| formula | space group | system | experiment | method | remark | result |
|---|---|---|---|---|---|---|
| Sc6YBiO12 | R-3 | - | - | HSEsol | - | calculated E_gap 3.91 eV |
| tetradymite Bi₂Te₂S | - | +3.6% shear strain between [11-20] and [0001] | - | BEEF-vdW | - | strain energy Es 1.027 meV/atom; σ_shear 0.270 GPa |
| Ga₄NP₂As | I4̄2m, no. 121 | +3.6% shear strain between [110] and [001] | - | HSE | - | wavenumber of the lowest-lying optical phonon at the Brillouin zone centre (negative if imaginary) 107.1 cm-1 |
| SrCd2C3N6 | C2/m | - | - | DD-RSH-CAM | - | calculated E_gap 4.78 eV |
| Y3PdCd2 | P4/mmm | - | - | r²SCAN | - | heat of formation -0.57 eV per atom |
| WHfMo₂S₈ | P6̄m2, no. 187 | - | - | PBEsol+DMFT | - | maximum PM-phase persistent d-shell moment 0.059 μB; max. d-shell μ_inst 1.737 μB; m*/m_band 1.008 |
| C15 NbCo2 | Fd-3m | +3% biaxial strain in the (001) plane, other dimensions held | unstrained NbCo2 (MgCu2 type, Fd-3m): band gap 0 eV (a metal, no gap) | HSE | - | calculated E_gap 0.00 eV |
| CaBi | P6₃/mmc, no. 194 | -1.6% biaxial strain in the (0001) plane | - | HSE | - | average in-plane stress (tensile positive) -1.488 GPa |
| LaYRu₂Ge₂Si₄ | Amm2, no. 38 | - | - | SevenNet-l3i5 (machine-learned potential) | without LO-TO splitting | highest Γ-point phonon frequency 431 cm-1 |
| ordered Zn₀.₂₅Hg₀.₇₅Se₀.₂₅Te₀.₇₅ | R3m, no. 160 | - | - | Stillinger-Weber (force field) | - | bulk modulus 47 GPa |
| Zr₂PdSb₃ | P4̄m2, no. 115 | - | - | HSE | doubtful: it includes the strain energy of another functional's geometry | heat of formation -0.74 eV per atom |
| Tl₂PdCl₃Br | Amm2, no. 38 | +0.8% uniaxial strain along [001] | - | r²SCAN | - | cell length a 4.221 Å; b-axis lattice constant 10.44 Å; lattice parameter c 10.14 Å; mass per unit volume 5.213 g cm⁻³; ⟨dNN⟩ 2.618 Å; distance from chlorine to the closest atom in its first coordination shell 2.318 Å |
| ordered BeZn₁.₅Cd₀.₅SeTe₂ | C2, no. 5 | -2% uniaxial strain along [100] | - | PET-OMat-S (machine-learned potential) | - | wavenumber of the lowest-lying optical phonon at the Brillouin zone centre (negative if imaginary) 45.12 cm-1 |
| ordered Mg₂LaAl₀.₅In₀.₅O | I4/mmm, no. 139 | - | - | r²SCAN | - | mean density of states in a window of roughly ±0.2 eV centred on EF 0.206 states/eV per atom |
| Zr₂PbAsTe₂ | P4̄m2, no. 115 | - | - | GGA-PBEsol | - | mean density of states in a window of roughly ±0.2 eV centred on EF 0.422 states/eV per atom |
| Cs₂TaOBr₃Cl₂ | Fmm2, no. 42 | - | - | HSE | doubtful: it includes the strain energy of another functional's geometry | mixing energy relative to Cs₂TaOCl₅ and Cs₂TaOBr₅ in the I4mm structure -1.667 meV/atom |
| ZnCdGa4O8 | C2/m | - | - | HISS | - | calculated E_gap 3.92 eV |
| Bi₂S₃ (bismuth sulphide) | R3̄c, no. 167 | - | - | rev-vdW-DF2 | without LO-TO splitting | highest Γ-point phonon frequency 275 cm-1 |
| Ti5Pt3 | Cmmm | - | - | LDA | doubtful: it includes the strain energy of another functional's geometry | heat of formation -0.72 eV per atom |
| Ti₂GeAsTe₂ | P4̄m2, no. 115 | - | - | HSE06+D3(BJ) | - | atomic volume 19.3 Å³/atom |
| CBrN | Pmmn, no. 59 | at 6 GPa | CBrN (Pmmn) at ambient pressure: highest zone-centre phonon 2190 cm⁻¹ (polycrystal, 78 K, Raman) | rVV10 | without LO-TO splitting | highest Γ-point phonon frequency 2181 cm-1 |
| Hf₄SiC₂As | P6̄m2, no. 187 | - | - | HSE | - | atomic volume 15.6 Å³/atom |
| Cs3F2Br | P-3m1 | - | - | r²SCAN | - | mass per unit volume 4.344 g cm⁻³; ⟨dNN⟩ 3.138 Å; cell length a 4.491 Å; lattice parameter c 11.31 Å; mean Br-site bond distance (CN = 6) 3.545 Å |
| Fe₂CuAl₃ | P4/mmm, no. 123 | - | - | r²SCAN | - | mean density of states in a window of roughly ±0.4 eV centred on EF 0.745 states/eV per atom; largest local spin magnetic moment μ_spin 0.000 μB |